DFT results

compound & space group & case & functional & remark & result & experimental value \\
\hline
Sn2BiSb3Te8 & Pm & sheet, 2 layers & rev-vdW-DF2 & - & effective mass of electrons 0.10 m_0 & - \\
Ga6BiPO14 & R3m & - & LDA & doubtful: it includes the strain energy of another functional's geometry & mixing enthalpy with respect to R3m Ga$_{3}$PO$_{7}$ and R3m Ga$_{3}$BiO$_{7}$ 22.06 meV per atom & - \\
Sn$_{2}$S$_{3}$Se & Cm & - & PBE+D3(BJ) & - & mean S–neighbor distance (3 nearest neighbors) 2.591 Å & - \\
wurtzite magnesia & P6$_{3}$mc & - & PBE0 & - & theoretical largest energy gap near the Fermi level 5.812 eV; theoretical HOMO-LUMO gap 5.812 eV & MgO (Fm-3m): band gap = 7.8 eV \\
TiTaSi$_{2}$ & Immm & (100)-oriented surface, 5.4-Å-thick slab & PBEsol & doubtful & D(E) averaged from about 0.2 eV below to about 0.2 eV above E$_{F}$ 0.834 states/eV per atom & - \\
ZrTa3C4 & P21/m & neutral Ta vacancy (site 2 of 3), 32-atom cell, from the pure elements & r²SCAN & - & formation energy 4.7 eV & - \\
In$_{2}$Ga$_{3}$AlP$_{6}$ & P3m1 & neutral Ga vacancy (site 3 of 3), supercell of 36 atoms & PBEsol & doubtful & total spin magnetic moment of the cell 0.125 μB; maximum atom-resolved spin moment 0.035 μB & - \\
AgSnSe2 & R-3m & neutral B interstitial, 28-atom cell & WC & - & D(E) averaged from about 0.4 eV below to about 0.4 eV above E$_{F}$ 0.257 states/eV per atom & - \\